orthorhombic Ti2SO in Imm2, orthorhombic; PBEsol; formation energy: -1.88 eV per atom
rhombohedral NbSiC2 (11-20) surface in R3m, rhombohedral, 4.8 Å film; PBE; work function: 4.25 eV
delta-GaSe in P6_3mc, hexagonal, 2D form, 1 layer; LDA; calculated smallest direct gap: 2.099 eV; vs lab value: GaSe (P63mc): band gap 3.5 eV (film, 1 layer, 77 K, scanning tunnelling spectroscopy)
tetragonal PdFeZrSi2 (100) surface in I-4m2, tetragonal, 7.7 Å film; PBE+rVV10L (remark: doubtful); work function: 4.41 eV
SnPtS4 in C2/m, sheet, 1 layer; MACE-MPA-0 (machine-learned potential) (remark: doubtful: it includes the strain energy of another functional's geometry); formation energy: -0.36 eV per atom
cubic Pt3Li2B (001) surface in P4_332, cubic, 5.1 Å film; PBEsol; surface energy: 1.73 J/m²
diamond cubic Si (001) surface in Fd-3m, cubic, 16.3 Å film, hydrogen-capped; PBEsol; electron affinity: 4.04 eV
CoNiSbI in P3m1, (11-20) surface, 5.9 Å film; PBE; work function: 4.17 eV
orthorhombic ordered LaAl1.5In0.5 in Pmm2, orthorhombic, zinc substitutional on aluminum (next to 2 Al and 1 In), 16.7% Zn; PBEsol; density of states within about 0.4 eV of the Fermi level: 0.621 states/eV per atom
fcc Ir in Fm-3m, (001) surface, 9.6 Å film; WC; calculated band gap: 0.00 eV; vs lab value: bulk Ir (Fm-3m): band gap 0 eV (a metal, no gap)
orthorhombic Ni2Pd3PtSi3 (010) surface in Amm2, orthorhombic, 5.3 Å film; PBEsol; work function: 4.74 eV
monoclinic Ti6CN5 in P2/m, monoclinic, chromium substitutional on titanium (site 2 of 4), 1 in 12; PBEsol; density of states within about 0.4 eV of the Fermi level: 0.412 states/eV per atom; spin polarisation near the Fermi level: 0.94 %; net spin moment of the cell: 1.46 μB; largest spin moment on one atom: 1.970 μB
monoclinic Ga2AlTl3Zn3O12 in Cm, monoclinic; PBE; formation energy: -1.39 eV per atom
hexagonal CdS (11-20) surface, 8.3 Å film; HSE06@PBE; electron affinity: 3.98 eV; vs lab value: CdS (P63mc): electron affinity 4.5 eV
rhombohedral PtRh (11-20) surface in R-3m, rhombohedral, 9.5 Å film; PBEsol; work function: 5.04 eV
rhombohedral NiClI in R3m, rhombohedral, 2D form, 1 layer; r²SCAN+rVV10 (remark: doubtful); ionization energy: 5.37 eV
Hf2ZrSe5Te, neutral Te-on-Se antisite (site 3 of 5) in a sheet, 27-atom cell, from the pure elements; LDA (remark: doubtful: it includes the strain energy of another functional's geometry); formation energy: 0.83 eV
cubic CdO (110) surface in F-43m, cubic, 14.6 Å film; PBE+D3(BJ); calculated smallest direct gap: 0.351 eV; vs lab value: bulk CdO (rocksalt, Fm-3m): smallest direct gap 2.3 eV (optical band gap)
Zn6Al3GaO12 in Pm; PBE; hole mass (harmonic mean over directions): 1.179 m_e; energy of mixing from Zn3Ga2O6 and Zn3Al2O6 in the R3m structure: 14.65 meV/atom
hexagonal WNbS4 in P-6m2, hexagonal, neutral tungsten-site vacancy, 24-atom cell; optB86b-vdW; density of states within about 0.4 eV of the Fermi level: 0.672 states/eV per atom
wurtzite CdTe (10-10) surface in P6_3mc, hexagonal, 15.9 Å film; PBE0@PBE; ionization energy: 6.09 eV; vs lab value: CdTe (F-43m): ionisation energy 5.8 eV
beta-Si3N4; PBEsol; calculated widest gap near the Fermi level: 4.171 eV; calculated gap between filled and empty levels: 4.171 eV; vs lab value: Si3N4 (amorphous): band gap 5.0 eV (approximate value)
hexagonal Ni2AsBi (11-20) surface in P-6m2, hexagonal, 3.8 Å film; r2SCAN; mean distance to the nearest neighbour: 2.363 Å; distance between the film's outermost nuclei: 2.826 Å; shortest distance between two atoms: 2.292 Å
monoclinic Ga8ScBa in C2/m, monoclinic; PBEsol; volume: 20.1 Å³ per atom